{"formula": "Ba3Zn2P4", "sg": "C2/m", "xc": "HISS", "theoretical E_gap [eV]": 0.43}
{"formula": "HfO₃Zn", "sg": "R-3, #148", "xc": "AK13", "remark": "doubtful", "m_h* (harmonic average over directions) [m_0]": 1.815}
{"formula": "AuBi₃Pt", "sg": "P2₁/m, #11", "xc": "DFT-r2SCAN", "formation energy per atom [eV/atom]": -0.11}
{"formula": "C₄TiV₃", "sg": "Pmm2, #25", "xc": "r2SCAN-L", "near-Fermi-level density of states (DOS, window half-width ≈ 0.4 eV) [states/eV per atom]": 0.618}
{"formula": "Au₂PtZn", "sg": "P4mm, #99", "xc": "PET-OMat-S (machine-learned potential)", "arithmetic mean of the Voigt and Reuss shear moduli [GPa]": 28.74, "Hill-averaged Young's modulus [GPa]": 80.89, "elastic tensor component C11 [GPa]": 193.0, "elastic tensor component C12 [GPa]": 118.0, "elastic tensor component C13 [GPa]": 134.1, "elastic tensor component C33 [GPa]": 155.2}
{"formula": "γ-nitrogen (N)", "case": "at 2 GPa", "xc": "HSE06+D3", "remark": "without LO-TO splitting", "highest optical phonon frequency at Γ [cm-1]": 2563, "experiment": "N2 (Pa-3) at ambient pressure: highest zone-centre phonon 2328 cm⁻¹ (Raman)"}
{"formula": "Pd₅Sn", "sg": "R32, #155", "xc": "DFT-HSE06", "near-Fermi-level density of states (DOS, window half-width ≈ 0.2 eV) [states/eV per atom]": 0.414}
{"formula": "Ga₂S₄Sb", "sg": "I4/m, #87", "xc": "PET-OMAD-S (machine-learned potential)", "V/N [Å3/atom]": 22.6}